Computed values

Task: estimate the DFT (PBEsol) result for ordered Sn0.25Ge0.5Si0.25Se2 (space group P-4) (biaxial ε_∥ = -0.5%, (100) plane).
Answer: volume per atom 27 A^3/atom

Q: What does DFT (PBEsol) give for Ti4C3O (space group R-3m)?
A: The volume per atom is 10 A^3/atom.

Task: estimate the r2SCAN meta-GGA result for Pb3NiO4 (space group R-3c).
Answer: volume per atom 16 A^3/atom

Q: What does DFT (PBEsol) give for ScCr2AlO6 (space group R3)?
A: The volume per atom is 10 A^3/atom.

Task: estimate the Stillinger-Weber (force field) result for Hg3Zn3SSe5 (space group P3m1) (biaxial ε_∥ = +3.6%, (0001) plane).
Answer: volume per atom 26 A^3/atom

Task: estimate the rVV10 result for LaRuZn4 (space group F-43m).
Answer: volume per atom 17 A^3/atom

Q: What does DFT (PBEsol) give for BaLaSn2O6 (space group P4/mmm)?
A: The volume per atom is 14 A^3/atom.

Q: What does PET-OMat-S (machine-learned potential) give for U3Si (space group I4/mcm)?
A: The volume per atom is 19 A^3/atom.
Experiment gives U3Si (I4/mcm) a volume of 19.77 Å³/atom (diffraction).

Task: estimate the r2SCAN+rVV10 result for ZnCoTe2 (space group P-4m2).
Answer: volume per atom 26 A^3/atom

Q: What does PET-OMat-S (machine-learned potential) give for LaGaAsBi (space group C2221)?
A: The volume per atom is 27 A^3/atom.

Q: What does DFT (PBEsol) give for Fe7Cr6 (space group R-3m) (remark: doubtful)?
A: The volume per atom is 11 A^3/atom.

Task: estimate the SevenNet-l3i5 (machine-learned potential) result for Sc6O (space group P-31m).
Answer: volume per atom 20 A^3/atom

Q: What does DFT (PBEsol) give for ordered CsMg0.5Cd0.5AgS2 (space group C222)?
A: The volume per atom is 27 A^3/atom.

Q: What does DFT (PBEsol) give for Cr2ZnN (space group P63/mmc)?
A: The volume per atom is 10 A^3/atom.

Task: estimate the rev-vdW-DF2 result for WNb2S6 (space group P-6m2) (at 1 gigapascals).
Answer: volume per atom 19 A^3/atom

Q: What does SevenNet-0 (machine-learned potential) give for K2TiFCl4 (space group P4/mmm)?
A: The volume per atom is 28 A^3/atom.

Task: estimate the DFT (PBEsol) result for Fe4IrCoSi2 (space group P-4m2).
Answer: volume per atom 11 A^3/atom

Q: What does rev-vdW-DF2 give for FeGaI6 (space group Cm) (at 0.5 gigapascals)?
A: The volume per atom is 40 A^3/atom.

Task: estimate the DFT (PBE) result for Sr2CoGe6 (space group C2/m).
Answer: volume per atom 22 A^3/atom

Q: What does r2SCAN meta-GGA give for Pd5InSb (space group P4/mmm)?
A: The volume per atom is 17 A^3/atom.

Task: estimate the r2SCAN meta-GGA result for LaPtAlGe (space group Cmcm).
Answer: volume per atom 21 A^3/atom

Task: estimate the HSE06 hybrid DFT result for ordered Mg0.25Cd0.75Se (space group R3m).
Answer: volume per atom 28 A^3/atom

Q: What does r2SCAN meta-GGA give for HgMg2S2Te (space group P3m1)?
A: The volume per atom is 27 A^3/atom.

Task: estimate the MS-B86bl result for Ba4Co (space group Pm-3m).
Answer: volume per atom 50 A^3/atom

Q: What does r2SCAN meta-GGA give for VWO5 (space group C2/c)?
A: The volume per atom is 14 A^3/atom.

Task: estimate the r2SCAN meta-GGA result for NaBaVF6 (space group P312) (biaxial ε_∥ = +1%, (0001) plane).
Answer: volume per atom 16 A^3/atom

Q: What does rev-vdW-DF2 give for ZrSnSe2Te2 (space group P-3m1) (+3% biaxial strain in the (0001) plane)?
A: The volume per atom is 30 A^3/atom.

Q: What does DFT-LDA give for C12H4I4O2S4 (space group P-1) (at 1.5 gigapascals)?
A: The volume per atom is 14 A^3/atom.
In experiments on C12H4I4O2S4 (P-1) at ambient pressure, the volume is 17.76 Å³/atom (300 K, diffraction).

Q: What does HSE06 hybrid DFT give for body-centered cubic vanadium metal?
A: The volume per atom is 13 A^3/atom.
When it is measured, the volume is 13.86 Å³/atom (diffraction).

Q: What does rSCAN give for rock-salt ScP (space group Fm-3m)?
A: The volume per atom is 19 A^3/atom.
In experiments on ScP (Fm-3m), the volume is 18.74 Å³/atom (diffraction).

Q: What does CHGNet 0.3.0 (machine-learned potential) give for PrNi5 (space group P6/mmm) (biaxial ε_∥ = +1.6%, (0001) plane)?
A: The volume per atom is 14 A^3/atom.
Experimentally, unstrained PrNi5 (P6/mmm) has a volume of 14.12 Å³/atom (diffraction).

Task: estimate the DFT (PBEsol) result for HgZn4S2Se3 (space group R3m).
Answer: volume per atom 22 A^3/atom